LaNi₂S₄ in I4₁/a, No. 88 (spins antiparallel between neighbouring (110) planes) was studied in DFT (r2SCAN), where its magnetization M equals 0.1 μB/atom.

Within DFT (PBEsol), CsLiIrCl6 in P312 is found to have a magnetization M of 0.1 μB/atom.

Cr₃IrN in Pm3̄m, No. 221 was studied in r²SCAN-L, where its magnetization M equals 0.3 μB/atom.

Li2ReO3 in R-3c was studied in DFT (r2SCAN) (remark: not the ground state), where its magnetization M equals 0.5 μB/atom.

When unstrained MnGe (B20, P213) is measured, the saturation moment per atom is 0.95 μB (in a saturating field, 5 K, approximate; field-induced technical saturation above about 13 T, helimagnet, magnetization curves). B20-type manganese monogermanide (uniaxial strain ε = +3% along [001]) was studied in DFT (LDA), where its magnetization M equals 1.0 μB/atom.

Within PBEsol+SOC, USbS in I4/mmm, No. 139 is found to have a magnetization M of 0.7 μB/atom.

CdFeRh₄Al₂ in P4/mmm, No. 123 was studied in DFT (r2SCAN), where its magnetization M equals 0.6 μB/atom.

Within DFT (r2SCAN), RePtS₃Se in P3m1, No. 156 is found to have a magnetization M of 0.2 μB/atom.

WCrSi3C5 in P3m1 was studied in GAM, where its magnetization M equals 0.2 μB/atom.

Within vdW-DF-C09, MnIr3Al2 in P-3m1 (at 20 GPa) is found to have a magnetization M of 0.7 μB/atom.

Within MS-PBEl, Sc5Co4Sb in P4/mmm (spins alternating (110) planes) is found to have a magnetization M of 0.0 μB/atom.

Within DFT (PBEsol), Co₆PtNi in C2/m, No. 12 (uniaxial strain ε = -2.4% along [100]) is found to have a magnetization M of 1.4 μB/atom.

Within DFT (PBEsol), sodium manganese dioxide (NaMnO₂) in P2/c, No. 13 (+1.5% strain along [001], no Poisson relaxation) is found to have a magnetization M of 0.0 μB/atom.

Na2ScTiO4 in P2/m (+0.8% biaxial strain in the (001) plane) was studied in hybrid DFT (HSE06), where its magnetization M equals 0.1 μB/atom.

Within DFT (PBEsol), FeAu₇ in Fm3̄m, No. 225 is found to have a magnetization M of 0.4 μB/atom.

Experiment gives MnFe2Al (Fm-3m) a saturation moment per atom of 0.295 μB (spontaneous magnetisation). MnFe2Al in F-43m was studied in hybrid DFT (HSE06) (remark: not the ground state), where its magnetization M equals 2.2 μB/atom.

FeGeAl in I4mm was studied in PBEsol+SOC, where its magnetization M equals 0.3 μB/atom.

Within hybrid DFT (HSE06), WV2O6 in P42/mnm is found to have a magnetization M of 0.4 μB/atom.

Within DFT (r2SCAN), BaFeSbO₆ in P312, No. 149 (at the lattice parameters of BaRuSbO₆) is found to have a magnetization M of 0.3 μB/atom.

Within DFT (LDA), CeIrAl₄Sn₂ in P4/mmm, No. 123 is found to have a magnetization M of 0.1 μB/atom.

Ag₂FeCuP₂O₈ in P4̄, No. 81 (+3% strain along [001], no Poisson relaxation) was studied in hybrid DFT (HSE06) (remark: doubtful: it relaxed to a cell whose proportions differ from the given one's by over 8%), where its magnetization M equals 0.4 μB/atom.

Mn₂FeAl in Fm3̄m, No. 225 was studied in DFT (PBEsol) (remark: not the ground state), where its magnetization M equals 1.7 μB/atom.

Fe₆CoPt₂Mn in P4mm, No. 99 was studied in DFT (r2SCAN), where its magnetization M equals 2.1 μB/atom.

As measured, MnB2 (P6/mmm) has a saturation moment per atom of 0.19 μB (per Mn atom, corrected for Mn3B4 impurity). Within vdW-DF2, manganese diboride (MnB₂) in P6/mmm, No. 191 is found to have a magnetization M of 0.0 μB/atom.

Mn2GeBr6 in P-31c was studied in DFT (r2SCAN), where its magnetization M equals 1.1 μB/atom.

Within optB86b-vdW, Y2Co5P2 in P4/mmm is found to have a magnetization M of 0.1 μB/atom.

Within optB88-vdW, TiIrO₃ in R3c, No. 161 is found to have a magnetization M of 0.2 μB/atom.

UAsSb in P4/nmm was studied in hybrid DFT (HSE06), where its magnetization M equals 0.0 μB/atom.

PdNi₂ in P3̄m1, No. 164 ((0001) plane strained biaxially by +0.75%) was studied in rMS-RPBEl, where its magnetization M equals 0.6 μB/atom.

Within DFT (LDA), Nb₃WFe₂ in P4/mmm, No. 123 (FM ordering) is found to have a magnetization M of 0.3 μB/atom.

MoAu₈ in I4/mmm, No. 139 (at the lattice parameters of MoIr₈) was studied in DFT (r2SCAN), where its magnetization M equals 0.2 μB/atom.

Mn₂Ag₅Ga in P2/m, No. 10 was studied in hybrid DFT (HSE06), where its magnetization M equals 0.0 μB/atom.